Calculated properties

According to DFT-PBEsol, SrCaCu2Se4 in #123 (remark: doubtful: it includes the strain energy of another functional's geometry) has a ΔEf of -0.92 eV/atom. According to DFT-PBE, pyrochlore Y2Hf2O7 in Fd-3m (-0.5% uniaxial strain along [110]) (remark: doubtful: the differences between the cells may be largely numerical noise or rounding) has a CBM effective mass of 0.64 m_0. At the revTPSS level, CuTlF4 in #166 (remark: doubtful: it includes the strain energy of another functional's geometry) shows a ΔEf of -1.44 eV/atom. According to DFT-PBE, PbNbCSn in #156 (pressure: 3 GPa) (remark: doubtful) has a c of 8.375 Å. According to DFT (LDA), CaMg2 in #139 has an electronic density of states near the Fermi level (within about 0.2 eV) of 0.562 states/eV per atom. In experiments on CuInO2 (R-3m), the volume is 13.60 Å³/atom (diffraction). At the SevenNet-0 (machine-learned potential) level, copper indium oxide in #99 shows an average volume per atom of 13.8 Å3/atom. At the DFT-PBEsol level, PbGe2C in #160 (lattice fixed to that of SnGe2C) shows an electronic density of states near the Fermi level (within about 0.2 eV) of 0.085 states/eV per atom. At the PBE0@PBE level, InGaAlP3 in #44 (ε_biax = -1% in the (001) plane) shows a computed direct gap Eg,dir of 2.836 eV. According to PBE+U, ScCrO3 in Pnma has a net magnetic moment μ of 0.60 μB/atom. At the DFT-PBE level, manganese metavanadate in #12 (pressure: 12 GPa) shows a net magnetic moment μ of 0.55 μB/atom. At the PET-OMAD-S (machine-learned potential) level, Ge2InSb3Te4Se4 in #8 shows a frequency of the lowest Γ-point optical mode (negative values denote imaginary frequencies) of -78.35 1/cm. At the DFT-PBEsol level, rhombohedral aluminum carbide in #166 shows a frequency of the lowest Γ-point optical mode (negative values denote imaginary frequencies) of 167.8 1/cm. According to SevenNet-l3i5 (machine-learned potential), Ga5BAs6 in #156 (ε_biax = +3% in the (10-10) plane) has an E_strain of 13.71 meV per atom and an avg. in-plane stress (+ = tension) of 3.255 GPa. At the WC level, Cu3TeS3Cl in #160 (shear strain of +3% between the [1-100] and [11-20] directions) shows a hole effective mass (harmonic mean over directions) of 0.823 m_0. At the PW91 level, CaTlGaN2 in #8 (remark: doubtful: it includes the strain energy of another functional's geometry) shows a ΔEf of -0.16 eV/atom. At the r2SCAN+rVV10 level, ordered WGe0.5Si1.5 in #8 (remark: doubtful: it includes the strain energy of another functional's geometry) shows a ΔEf of -0.21 eV/atom. Experimentally, Ge (Fd-3m) has a volume of 22.63 Å³/atom (diffraction). At the LAK level, hexagonal-diamond germanium in #194 shows an average volume per atom of 24.3 Å3/atom. At the DFT-PBE level, Ti2Mn6B5 in #166 shows a maximum spin magnetic moment on a single atom of 0.000 Bohr magnetons. At the DFT (r2SCAN) level, MgCdSeTe in Pmm2 (on the lattice of MgZnSeTe) shows a frequency of the lowest Γ-point optical mode (negative values denote imaginary frequencies) of 27.30 1/cm. Experiment gives unstrained BeSe (F-43m) a density of 4.32 g/cm³. Experiment gives unstrained BeSe (sphalerite, F-43m) a = 5.139 Å (298 K). At the DFT-PBEsol level, B3 beryllium selenide (uniaxial strain ∥ [111]: -2.4%) shows a unit-cell parameter a of 5.104 Å, a ρ of 4.398 g cm⁻³, a ⟨dNN⟩ of 2.190 Å, a shortest center-to-vertex distance in the Se coordination polyhedron of 2.190 Å, a distance from Se to its farthest first-shell neighbor of 2.217 Å and an average Poisson strain of 0.443 %. At the DFT-PBE level, V3Co20B6 in #225 shows an average volume per atom of 9.7 Å3/atom. According to DFT-PBE, AuGaPAs in #160 has an average volume per atom of 22.6 Å3/atom. According to rSCAN, Ta3NbSe16I2 in F222 (remark: doubtful: it includes the strain energy of another functional's geometry) has a ΔEf of -0.62 eV/atom. According to PET-OMAD-S (machine-learned potential), Li9Ge4 in #194 (shear strain of +1.12% between the [1-100] and [11-20] directions) has an E_strain of 0.120 meV per atom and a shear component of the stress tensor of 0.235 GPa.